Calculated properties

| Crystal | Space group | Case | Theory | Average volume per atom [Å³ per atom] | observed |
|---|---|---|---|---|---|
| Ge3C | P3m1 | at 8 GPa | GFN1-xTB (tight binding) | 17 | - |
| cubic AlLaO3 | Pm-3m | +1% uniaxial strain along [110] | PBEsol | 11 | unstrained AlLaO3 (Pm-3m): volume = 11.11 Å³/atom (diffraction) |
| CsKSn2Cl6 | P4/mmm | - | PET-OMat-S+D3(BJ) (machine-learned potential) | 34 | - |
| AgNiF4 | Cmmm, orthorhombic | - | LDA | 12 | - |
| WMoS2Se2 | Pm, monoclinic | - | r2SCAN+D3(BJ) | 19 | - |
| Pd2TeSe3 | P21, monoclinic | - | PBEsol | 20 | - |
| cubic CsSnBr3 | Pm-3m | - | r²SCAN | 40 | - |
| BaZrCo2Zn8 | P-6m2, hexagonal | no spin | PBE | 17 | - |
| ZnSe | - | +1.2% biaxial strain in the (001) plane | r²SCAN | 23 | unstrained ZnSe (F-43m): volume = 22.76 Å³/atom (diffraction) |
| RuO4 | C2/c, monoclinic | at 4 GPa | LDA | 12 | - |
| CdHgTe2 | R3m, rhombohedral | -1% uniaxial strain along [1-100] | PBEsol | 34 | - |
| GeWO5 | I4mm, tetragonal | - | PET-OMAD-S (machine-learned potential) | 16 | - |
| PdNi3GeSi3 | Pm | +1% uniaxial strain along [010] | PET-OMat-S (machine-learned potential) | 13 | - |
| TiAg | P4/nmm, tetragonal | - | PBEsol | 16 | TiAg (P4/mmm): volume = 17.17 Å³/atom (diffraction) |
| TiSi | Cmmm, orthorhombic | - | PBEsol | 14 | - |
| MgW | Cmmm, orthorhombic | - | PET-OMAD-S (machine-learned potential) | 17 | MgW (P2/c): volume = 32.58 Å³/atom (diffraction) |